Computed values

Crystal	Symmetry	System	experiment	Functional	Remark	Result
tetragonal Ga2ZnSiP4	I-42m	-	-	r2SCAN+rVV10	-	bulk modulus 93 GPa
tetragonal BeHgTe2 (110) surface	I-42d	against: CdTe	-	HSE06, as a correction to r2SCAN+rVV10	-	ionisation energy by HSE06 5.41 eV; electron affinity by HSE06 3.52 eV
tetragonal Cu3Ti5	P4/mmm	-	-	r2SCAN	the magnetic order is undecided	net moment 0.0 μB/atom
monoclinic BiTeSe4 (011) surface	P2/m	-	-	r2SCAN+D3	-	work function 5.1 eV
tetragonal NbTi4N5 (310) surface	I4/m	-	-	r2SCAN	-	adsorption energy of whole NH3 in r2SCAN -0.94 eV
LiNi4Cu7	P4mm	(001) surface, slab: large	-	r2SCAN	-	adsorption energy of OOH by r2SCAN 2.18 eV
monoclinic Pt3Si	C2/m	interstitial H (H_i)	-	r2SCAN	-	binding energy of one added H atom -0.77 eV; volume that one added H atom takes up 5.6 Å³; change of the cell's net moment with one H atom added 0.00 μB
Zr7Pt10	Cmce	interstitial N	-	r2SCAN	-	binding energy of one added N atom 0.46 eV; volume that one added N atom takes up 6.6 Å³; change of the cell's net moment with one N atom added 0.00 μB
orthorhombic Sn2IrPr	Immm	-	-	r2SCAN	-	adsorption energy of H2O by r2SCAN -0.87 eV; adsorption energy of NH3 by r2SCAN -0.99 eV; adsorption energy of H2O less that of NH3 by r2SCAN 0.121 eV
Sc2ZnN	Cmcm	face: (0 1 0)	-	r2SCAN	-	surface energy of the lowest termination of (010) 1.60 J/m²; work function of the lowest termination of (010) 3.08 eV
hexagonal TaHfB4	P6/mmm	-	-	r2SCAN	-	density 11.77 g/cm³; energy above competing phases 22 meV/atom; cohesive energy 7.39 eV/atom; states at Fermi level 0.21 per eV per atom
rhombohedral Al2Zn2O5	R3m	-	-	r2SCAN	-	density 4.80 g/cm³; energy above competing phases 140 meV/atom; cohesive energy 5.17 eV/atom
monoclinic SnCdAsP	Cc	-	-	derived from HSE06, and from the study of doping limits (r2SCAN+rVV10, against HSE06's band edges)	-	span between the two doping limits 1.23 eV
monoclinic AlSbI6	C2/m	-	volume 43.04 Å³/atom (diffraction)	r2SCAN+rVV10	-	volume 42 Å³/atom
rhombohedral CdMg3S4	R-3m	-	-	r2SCAN+rVV10	-	net moment 0.0 μB/atom
orthorhombic Ni9Sr2Sb (010) surface	Cmmm	-	-	r2SCAN	-	surface energy 1.2 J/m2